First-principles data

1. Cr1 Ta1 [#65]: GGA-PBE (remark: without LO-TO splitting) maximum zone-center phonon frequency (no LO-TO splitting) 232 cm⁻¹
2. Ge1 Si1 [#160], +2.4% biaxial strain in the (0001) plane: GGA-PBEsol (remark: without LO-TO splitting) maximum zone-center phonon frequency (no LO-TO splitting) 434 cm⁻¹ [measured: Si0.5Ge0.5 (diamond-type random alloy, Fd-3m): highest zone-centre phonon = 490 cm⁻¹ (film, 300 K, Raman scattering)]
3. Ge1 Si3 [#156], +2% biaxial strain in the (10-10) plane, other dimensions held: Tersoff (force field) (remark: without LO-TO splitting) maximum zone-center phonon frequency (no LO-TO splitting) 494 cm⁻¹ [measured: Si0.75Ge0.25 (diamond-type random alloy, Fd-3m): highest zone-centre phonon = 502 cm⁻¹ (film, 300 K, Raman scattering)]
4. YAlO3 [Imma]: SevenNet-0 (machine-learned potential) (remark: without LO-TO splitting) maximum zone-center phonon frequency (no LO-TO splitting) 735 cm⁻¹
5. C1 Nb1 Ta1 [#164], -1.5% biaxial strain in the (11-20) plane: GGA-PBE (remark: without LO-TO splitting) maximum zone-center phonon frequency (no LO-TO splitting) 667 cm⁻¹
6. Co2 Fe1 Pd2 [#160]: PET-OMat-S (machine-learned potential) (remark: without LO-TO splitting) maximum zone-center phonon frequency (no LO-TO splitting) 253 cm⁻¹
7. L12 PdCu3 [#221], +1% biaxial strain in the (001) plane: MEAM (force field) (remark: without LO-TO splitting) maximum zone-center phonon frequency (no LO-TO splitting) 211 cm⁻¹
8. Cd1 Ce1 Ni4 [#216], +1.5% uniaxial strain along [001]: PET-OMat-S (machine-learned potential) (remark: without LO-TO splitting) maximum zone-center phonon frequency (no LO-TO splitting) 285 cm⁻¹